Task: estimate the strained cells' stresses (r2SCAN) result for Cu2AuVSe4 (P-42m) (temperature: 600, bands: hse06, carriers: holes, doping: 19).
Answer: longitudinal elastic modulus (AMSET input) 65 GPa

Task: estimate the Boltzmann equation in r2SCAN+rVV10 result for ordered GeSe0.75S0.25 (P-1).
Answer: Wigner coherence term as a fraction of the total lattice thermal conductivity at 300 K (r2SCAN, Boltzmann transport) 3.00 %, κ_ph anisotropy ratio (max/min, 300 K, r2SCAN-BTE) 4.68, lattice contribution to the thermal conductivity along the least conducting axis at 300 K, calculated by solving the BTE with the r²SCAN functional 1.51 W m-1 K-1, mean fractional phonon linewidth at T = 300 K from r²SCAN Boltzmann transport calculations 1.00 % and average κ_lat (r2SCAN+vdW, 300 K) 4 W m-1 K-1

Q: What does DFT-r2SCAN give for CaAs2O6 (P63/mcm)?
A: The bulk modulus is 133 GPa.

Q: What does r2SCAN, with independent particles give for SrPd3O4 (Pm-3n)?
A: The imaginary part of the film's refractive index at 248 nm is 1.18 and the film refractive index at 248 nm is 2.11.

Q: What does DFT-HSE06 give for Hg2SiSe4 (I41/a)?
A: The calculated bandgap energy is 2.39 eV.

Q: What does r2SCAN with the coupling to phonons give for NbTc2Ge (Fm-3m)?
A: The electronic heat capacity coefficient γ_el (r2SCAN functional) is 6.89 mJ/(mol K²).

Task: estimate the r2SCAN+rVV10 result for Cs2Rb6Pd (P-3m1).
Answer: formation enthalpy 0.07 eV/atom

Q: What does DFT-r2SCAN give for cubic quadruple perovskite LaMn7O12?
A: The maximum local moment m_max is 3.42 Bohr magnetons, the spontaneous magnetization is 1.57 T, the Fermi-level spin polarization magnitude is 100 % and the energy advantage of parallel spin alignment over the best alternative arrangement is 6 meV per magnetic atom.
Experiment gives LaMn7O12 (C2/m) an ordered moment of 3.86 μB (for Mn, the largest, on the A-site manganese, at 1.5 K, by neutron diffraction, on a powder) and a net moment of 0.2 μB/atom (a remanent moment, at a low temperature, by magnetisation measurements, on a polycrystal).

Task: estimate the DFT-r2SCAN result for ordered W0.75Mo0.25Os (P-6m2).
Answer: net magnetization 0.00 μ_B/atom

Q: What does r2SCANh give for PbBiCuSnSe4 (R3m)?
A: The calculated bandgap energy is 0.51 eV.

Task: estimate the DFT-HSE06 result for Ge2SiH2SeCl2 (P21/c).
Answer: calculated minimum vertical gap between the valence and conduction bands 1.87 eV and calculated band gap including spin-orbit coupling 1.79 eV

Task: estimate the DFT-r2SCAN result for BaPt2Ag (R-3m).
Answer: ρ 10.34 g/cc, cohesive energy (E_coh) 4.56 eV/atom and electronic density of states at the Fermi level N(E_F) 0.407 per eV per atom

Q: What does PBEsol, with HSE06's band energies give for ZnBe3Se4 (I-42m) (carriers: holes)?
A: The ρ_acoustic/ρ_total for holes, to the nearest 5% is 5 % and the valence-band DOS mass m*_DOS based on HSE06 band energies is 0.59 m_0.

Task: estimate the r2SCAN+rVV10 result for magnesium indium sulfide(0001) surface (R-3m).
Answer: E_vac − E_VBM 7.27 eV

Q: What does Boltzmann equation in the hybrid HSE06 give for ordered Hf0.875Ti0.125O2 (P1)?
A: The off-diagonal fraction κ_OD/κ_L at 300 K from phonon Boltzmann transport at the HSE06 level is 18.30 %, the ratio of κ_L along the most conductive direction to that along the least conductive at 300 K (Boltzmann transport, HSE06) is 1.36, the lowest principal lattice thermal conductivity κ_lat at T = 300 K with the HSE06 hybrid functional is 3.00 W m-1 K-1, the average phonon linewidth-to-frequency ratio at 300 K from the Boltzmann transport equation with HSE06 is 2.47 % and the HSE06-BTE ⟨κ_l⟩ at 300 K is 3.51 W m-1 K-1.

Q: What does Boltzmann equation in r2SCAN give for magnesium chromite (Fd-3m) (temperature: 300) (remark: without scattering by spins)?
A: The directionally averaged lattice thermal conductivity κ_L at 300 K from the r2SCAN phonon BTE is 54.72 W m-1 K-1, the lattice contribution to the thermal conductivity along the least conducting axis at 300 K, calculated by solving the BTE with the r²SCAN functional is 54.72 W m-1 K-1 and the κ_ph anisotropy ratio (max/min, 300 K, r2SCAN-BTE) is 1.00.

Task: estimate the r2SCAN+U result for LuVO3 perovskite.
Answer: lowest Γ-point optical vibrational wavenumber 83 cm⁻¹

Task: estimate the DFT-r2SCAN result for strontium disilicide (P-3m1).
Answer: ρ 3.40 g/cc, E_hull (compound itself excluded from the hull) 5 meV/atom, cohesive energy (E_coh) 4.13 eV/atom and electronic density of states at the Fermi level N(E_F) 0.17 per eV per atom
Measurements on SrSi2 (cubic, P4332) find a density of 3.35 g/cm³.

Q: What does DFT-r2SCAN give for Zn2AlSbS2 (Cmc21)?
A: The net magnetization is 0.00 μ_B/atom.

Task: estimate the DFT-r2SCAN result for Ga2Se5(20-1) surface (C2).
Answer: E_vac − E_VBM 5.52 eV

Q: What does r2SCAN+rVV10 give for Mg2SiSe4 (I-4)?
A: The ρ is 3.70 g/cc, the E_hull (compound itself excluded from the hull) is 72 meV/atom and the cohesive energy (E_coh) is 3.76 eV/atom.

Task: estimate the DFT-HSE06 result for YCuO2 (R-3m) (temperature: 300).
Answer: lattice thermal conductivity along the most conductive direction at 300 K from the Boltzmann transport equation with HSE06 32.77 W m-1 K-1, mean lattice contribution to the thermal conductivity at 300 K with all elements monoisotopic (Boltzmann equation, HSE06) 24.95 W m-1 K-1, HSE06-BTE ratio of four-phonon to total scattering for heat-conducting modes at T = 300 K 9.6 %, κ-weighted median phonon MFP (HSE06, BTE, 300 K) 199.0 nm, lattice contribution to the a-axis thermal conductivity at 300 K (HSE06 + BTE) 20.45 W m-1 K-1 and κ_ph,b (300 K, HSE06 BTE) 20.45 W m-1 K-1

Q: What does DFT-r2SCAN give for Ag3In8Ga (P422)?
A: The lowest Γ-point optical vibrational wavenumber is 30 cm⁻¹ and the maximum zone-center phonon frequency without the nonanalytic correction is 171 cm⁻¹.

Task: estimate the rev-vdW-DF2 result for Pb3BiAuS5 (Cm).
Answer: formation enthalpy -0.43 eV/atom

Q: What does r2SCAN+rVV10 give for silver pertechnetate(101) surface (I41/amd)?
A: The surface energy per unit area is 0.30 J/m^2.

Task: estimate the phonons at Γ and the response to a field (r2SCAN+rVV10) result for silicon telluride (C2/c).
Answer: ε_static as supplied to AMSET 8.4 and effective polar-optical-phonon (POP) energy 24 meV

Task: estimate the r2SCAN+rVV10 result for RbKTe2 (Pbam).
Answer: bulk modulus 17 GPa

Q: What does an independent-particle absorption spectrum (r2SCAN+rVV10, shifted to HSE06's gap) give for Sn4W7S14Cl8 (P3)?
A: The calculated energy of the absorption threshold above the fundamental gap is 0.10 eV, the birefringence at a wavelength of 589 nm is 0.825 and the real part of the complex refractive index at 589 nm is 3.07.

Task: estimate the DFT-r2SCAN result for Ta3Be2GaC (P3m1).
Answer: G-modulus 96 GPa and Young's modulus of elasticity 245 GPa

Q: What does r2SCAN+rVV10 give for Rb6In23Sb17 (P3)?
A: The net magnetization is 0.00 μ_B/atom.

Q: What does r2SCAN+rVV10 give for Na3SrNiBi5 (P21/m)?
A: The net magnetization is 0.00 μ_B/atom.

Q: What does HSE06 with spin-orbit coupling give for Rb2PtAs2 (Cmcm)?
A: The E_g,dir − E_g (HSE06+SOC) is 0.02 eV and the HSE06 energy gap without minus with spin-orbit interaction is 0.02 eV.